## lithium metagermanate (Li<sub>2</sub>GeO<sub>3</sub>) [Cmc2<sub>1</sub>]
GGA-PBE results
volume per atom: 11.0 A^3/atom
measured: volume 10.66 Å³/atom (diffraction)

## In<sub>2</sub>SeS [Cm]
PBE+D3(BJ) results
average layer-to-layer distance: 8.196 Å

## AlCu, (11-20) surface slab, thickness of about 10 Å, with substitution of the outermost Al by Sn
GGA-PBEsol results
DOS within ~0.2 eV of E<sub>F</sub>: 0.223 states/eV per atom

## Cu4TiS4 [I-42m], (001) surface, 20.9 Å film
GGA-PBEsol results
IP: 5.63 eV

## TaSiAs [P4/nmm], (100) face, 3.5 Å thick
PET-OMAD-S (machine-learned potential) results
γ<sub>surf</sub>: 1.70 J/m^2

## Fe2Pt3Ni3 [P4mm], Au substituting for Ni (next to 4 Fe, 6 Ni and 2 Pt), 16.7% Au
r²SCAN results
DOS within ~0.4 eV of E<sub>F</sub>: 0.692 states/eV per atom
spin polarization P close to the Fermi level: -52.31 %
net μ<sub>spin</sub> per cell: 19.34 μ_B
maximum atom-resolved spin moment: 3.383 μ_B

## antifluorite lithium sulfide [Fm-3m]
HSE06@PBE results
theoretical minimum direct band gap: 5.296 eV

## PbGeSi<sub>8</sub> [Cm]
GGA-PBEsol results
remark: doubtful
DOS within ~0.4 eV of E<sub>F</sub>: 0.115 states/eV per atom

## ThP<sub>2</sub> [Pnma]
GGA-PBEsol results
E<sub>form</sub>: -1.14 eV per atom

## Ge2Si3C3Sn2 [Cm], neutral Sn vacancy (4-fold site), 30-atom cell, from the pure elements
MACE-MPA-0 (machine-learned potential) results
formation enthalpy: 4.56 eV

## β-tungsten monoboride
GGA-PBEsol results
DOS within ~0.4 eV of E<sub>F</sub>: 0.379 states/eV per atom

## rhombohedral tungsten disulfide, nanosheet, 5 ML
PET-MAD-S 1.6+D3(BJ) (machine-learned potential) results
cleavage energy: 0.54 J/m^2

## Ga<sub>2</sub>SeS, nanosheet
DFT-LDA results
theoretical largest spacing between adjacent energy levels near the Fermi level: 1.633 eV
theoretical energy separation between the highest filled and lowest empty states: 1.633 eV

## MnCo<sub>3</sub> [Pmmm]
vdW-DF results
DOS within ~0.2 eV of E<sub>F</sub>: 1.602 states/eV per atom
mean carrier speed at the Fermi energy: 1.972 10⁵ m/s
spin polarization P close to the Fermi level: 4.52 %
maximum atom-resolved spin moment: 1.425 μ_B
measured: Co0.75Mn0.25 (alloy, Fm-3m): ordered moment 0.6 μB (for Co, average moment)

## InGa<sub>2</sub>PSb<sub>2</sub> [Imm2]
GGA-PBEsol results
unit-cell parameter a: 4.245 Å
length of lattice vector b: 4.281 Å
cell length c: 18.10 Å
crystal density: 5.338 g cm⁻³
average nearest-neighbor distance: 2.561 Å
shortest nearest-neighbor distance: 2.457 Å

## In<sub>2</sub>PAs [P3m1], (11-20) face, 6.3 Å thick
HSE06@PBE results
theoretical minimum direct band gap: 1.941 eV